HSE06+D3 run on α-BeCl2 (space group No. 72) finished: atomic volume = 21.6 A^3/atom; vs lab value: volume 22.58 Å³/atom (diffraction)
r²SCAN run on K4 O5 Te1 (space group No. 79) finished: atomic volume = 17.9 A^3/atom
r²SCAN run on B1 N2 Ta3 (space group No. 71) finished: atomic volume = 11.1 A^3/atom
r²SCAN run on YPdGa (space group Pnma) finished: atomic volume = 19.6 A^3/atom
HSE06 run on LiBe4P3 (space group Cmcm) finished: atomic volume = 13.2 A^3/atom
r²SCAN+rVV10 run on rutile GeO2 finished: atomic volume = 9.2 A^3/atom; vs lab value: volume 9.21 Å³/atom (diffraction)
r²SCAN+rVV10 run on Ca1 Sb3 (space group No. 2) finished: atomic volume = 29.8 A^3/atom
r²SCAN+rVV10 run on Bi3 Pd2 Sr3 (space group No. 63) finished: atomic volume = 28.5 A^3/atom
r²SCAN run on hexagonal Ga2S3 (space group No. 169) finished: atomic volume = 22.0 A^3/atom; vs lab value: Ga2S3 (Cc): volume 21.34 Å³/atom (294 K, diffraction)
HSEsol run on zinc blende MgS finished: atomic volume = 22.4 A^3/atom; vs lab value: MgS (Fm-3m): volume 17.61 Å³/atom (diffraction)
r²SCAN run on Ba1 Ge5 (space group No. 74) finished: atomic volume = 23.8 A^3/atom; vs lab value: volume 23.24 Å³/atom (293 K, diffraction)
HSE06 run on As1 Li3 (space group No. 194) finished: atomic volume = 15.8 A^3/atom; vs lab value: volume 16.27 Å³/atom (diffraction)
r²SCAN run on Cu1 P1 Pd5 (space group No. 123) finished: atomic volume = 14.5 A^3/atom
vdW-DF3-opt2 run on ZrTe2 (space group P-3m1) finished: atomic volume = 29.5 A^3/atom
r²SCAN run on Ca1 O8 Sr1 W2 (space group No. 82) finished: atomic volume = 13.8 A^3/atom
r²SCAN+rVV10 run on ordered Mg0.75Zn0.25S (space group No. 215) finished: atomic volume = 21.7 A^3/atom